Simulation summary

| Compound | Symmetry | Case | Theory | Remark | Result | expt. |
|---|---|---|---|---|---|---|
| AlCu2Ca2 | Immm | - | r²SCAN | - | ΔE_f -0.23 eV/atom | - |
| Ba4Ni3CrP8O28 | P1 | - | r²SCAN+U | - | ΔE_f -2.58 eV/atom | - |
| Ga3Co2Li2 | I4/mmm | - | r²SCAN+rVV10 | - | average volume per atom 13.2 Å3/atom | - |
| NaMgAlB14C6N8 | P3 | - | r²SCAN | - | ΔE_f -0.66 eV/atom | - |
| Ba2SF2 | P-3m1 | - | r²SCAN | - | incompressibility 52 GPa | - |
| Zr2O2SeS | P4/nmm | - | r²SCAN+rVV10 | - | calculated band-gap energy 1.09 eV | - |
| Li2ZnGeS4 | Pc | - | HSE06 | - | average volume per atom 20.2 Å3/atom | volume 19.84 Å³/atom (296 K, diffraction) |
| PaNdO4 | I4_1/amd | - | HSE06 | 4f levels left out | calculated smallest direct gap 4.60 eV | - |
| Bi4LaRb5Te10 | C2/m | - | HSE06 | - | bandgap calculated with spin–orbit coupling (SOC) 1.20 eV | - |
| Ta3WSe8 | Cm | compare: mixture | PBEsol | - | PBEsol band gap 0.00 eV | - |
| Tc24Ti22Zr4Ba | P4/mmm | - | r²SCAN | - | average volume per atom 16.7 Å3/atom | - |
| (112) Ni3Sc surface | P-4m2 | - | r²SCAN | - | surface formation energy 2.09 J m-2 | - |
| SrV2O5 | Pmmn | (301) surface | r²SCAN | - | surface formation energy 0.99 J m-2 | - |
| (11-20) Be3Cu2Pd surface | P-3m1 | - | r²SCAN | - | surface formation energy 1.82 J m-2 | - |
| NbPt3 | Pmmn | - | r²SCAN+rVV10 | - | mass per unit volume 18.18 g/cm^3; energy relative to competing phases -79 meV per atom; cohesion energy 7.01 eV/atom; electronic DOS g(E_F) 0.57 per eV per atom | - |
| Ge5O25As6 | P-31c | - | r²SCAN+rVV10 | - | rigidity modulus 36 GPa; Young's modulus 93 GPa | - |